First-principles data

At the r²SCAN level, the (20$\bar{1}$) surface of Al4 O8 Ti1 [C2/m, monoclinic] shows an energy change upon H$_{2}$O adsorption on a metal or metalloid ion of -1.55 eV, an energy change upon NH$_{3}$ adsorption on a metal or metalloid ion of -1.58 eV and an E$_{ads}$(H$_{2}$O) − E$_{ads}$(NH$_{3}$) on a metal or metalloid ion of 0.03 eV. At the DD-RSH-CAM with spin-orbit coupling level, Al2 Ge1 Te1 [I$\bar{4}$2d, tetragonal] shows a theoretical DD-RSH-CAM direct–fundamental gap difference E$_{g}$,dir − E$_{g}$ of 0.00 eV. According to vdW-DF-cx, P1 Se2 Zr2 [R$\bar{3}$m, rhombohedral] has a formation energy of -1.42 eV atom⁻¹. According to r2SCAN+rVV10, the (12$\bar{3}$2) surface of rhombohedral potassium niobate has a γ$_{surf}$ of 1.19 J/m^2. At the r2SCAN+rVV10 level, the (0001) surface of dihafnium sulfide (Hf$_{2}$S) [P6$_{3}$/mmc, hexagonal] shows a γ$_{surf}$ of 1.74 J/m^2. According to r²SCAN, silver zinc phosphate (AgZnPO$_{4}$) [P2$_{1}$/c, monoclinic] has a V/N of 14.0 Å³ per atom. Experiment gives it a volume of 14.08 Å³/atom (296 K, diffraction). According to HSE, Li1 Ne63 [Fm$\bar{3}$m, cubic] has a theoretical band-gap energy of 1.05 eV. At the r²SCAN level, Hf2 Mg1 Ni9 [P4/mmm, tetragonal] shows an elongation ratio of the Wulff shape of 1, a flatness of the equilibrium crystal shape of 1.12, a Wulff-averaged surface energy of 2.22 J/m^2, an E$_{form}$ (5 nm NP) of -0.121 eV atom⁻¹ and a sphericity (Wulff construction) of 0.94. According to r2SCAN+rVV10, Bi2O2(TeO3) [Aem2] has a depth of the electron polaron state below the conduction band minimum of 0.79 eV, a self-trapping energy of the electron polaron of 0.02 eV and an E$_{CBM}$ − E$_{level}$ for an electron self-trapped on bismuth of 0.00 eV. At the r²SCAN level, AgTaP2O6(P2O7) [P212121] shows a B$_{0}$ of 36 GPa. According to r²SCAN, the (112) surface of Dy1 Ga4 Nb2 [I4/mmm, tetragonal] has a vacuum work function of 3.96 eV. At the r²SCAN level, olivine-type Mg$_{2}$SnSe$_{4}$ shows a V/N of 25.4 Å³ per atom. According to r²SCAN, Mg26 Se27 Si1 [Fm$\bar{3}$m, cubic] has a V/N of 20.5 Å³ per atom. According to r2SCAN+rVV10, the (201) surface of CuGa5Se8 [C2] has a γ$_{surf}$ of 0.60 J/m^2. According to r2SCAN+rVV10, the (100) surface of Ag2HgSnTe2S2 [C2] (remark: may be polar) has a γ$_{surf}$ of 0.73 J/m^2. According to the study of adsorption in HSE06 (starting from r2SCAN's structures), the (20-1) surface of MgV2O6 [C2/m] has a ΔE$_{ads}$(OH) at the HSE06 level of 2.29 eV. At the r2SCAN+U level, the (100) surface of Mn2SiO4 [Pnma] shows a ΔE_H* (anion site) of 0.99 eV. According to r²SCAN, Laves phase Mg$_{2}$Cu$_{3}$Si has a B$_{0}$ of 110 GPa. At the r²SCAN level, O48 Pb16 Pd1 Ti3 Zr12 [P1, triclinic] shows a V/N of 14.1 Å³ per atom. According to r²SCAN, Fe12 Tc1 [R$\bar{3}$, rhombohedral] has a B$_{0}$ of 165 GPa. According to r²SCAN, D022 TaNi$_{3}$ has an elastic shear modulus of 105 GPa and a Young's modulus of 274 GPa. According to HSE, La2 O7 Sr1 W1 [P2$_{1}$/c, monoclinic] has a theoretical smallest direct gap of 4.69 eV, a theoretical E$_{gap}$ with SO coupling of 4.59 eV, a D$_{calc}$ of 7.00 g/cm^3 and a signed distance to the hull of all other phases (positive above) of -10 meV atom⁻¹. According to r2SCAN+rVV10, I1 Sr2 Zn2 [R$\bar{3}$m, rhombohedral] has a formation energy of -0.80 eV atom⁻¹. At the r2SCAN's bands with HSE06's correction to the gap (with spin-orbit coupling) level, ZnInGaO4 [C2/m] (temperature: 300, carriers: electrons, doping: 19) shows a theoretical E$_{gap}$ with SO coupling of 3.06 eV. In the lab, ZnInGaO4 (R-3m) shows a band gap of 3.27 eV (powder, optical gap). According to r²SCAN, the (102) surface of MgHgCd2Te4 [I-42m] has an ionization energy of 5.55 eV. According to HSE, Ge1 O5 Si3 [Cmc2$_{1}$, orthorhombic] has a magnetic moment of 0.00 μB per atom. At the r²SCAN level, Ag1 Hf16 N16 Sc7 [Fmmm, orthorhombic] shows an elastic shear modulus of 97 GPa and a Young's modulus of 245 GPa. According to r²SCAN, the (310) surface of beta-tungsten has a γ$_{surf}$ of 3.73 J/m^2. Experiment gives W (bcc, Im-3m) a mean surface energy of 2.8 J/m². At the r²SCAN level, Ca1 Cu4 P2 [P4$_{2}$/mnm, tetragonal] shows a B$_{0}$ of 115 GPa. According to r²SCAN, Os2 Si1 [Pnma, orthorhombic] has a magnetic moment of 0.00 μB per atom. According to r²SCAN, interstitial helium in La1 Ni1 O6 Ru1 Sr1 [Pc, monoclinic] has an E$_{b}$ of one added He atom of -1.85 eV, a relaxation volume of one He interstitial of 5.5 Å³ and a M$_{tot}$(host cell + one He atom) − M$_{tot}$(host cell) of 0.00 Bohr magnetons. At the r²SCAN level, Ca2 Cu2 Rh1 [Immm, orthorhombic] shows a D$_{calc}$ of 5.29 g/cm^3, a signed distance to the hull of all other phases (positive above) of 30 meV atom⁻¹, an E$_{coh}$ of 3.73 eV atom⁻¹ and a density of states at the Fermi energy of 0.43 per eV per atom.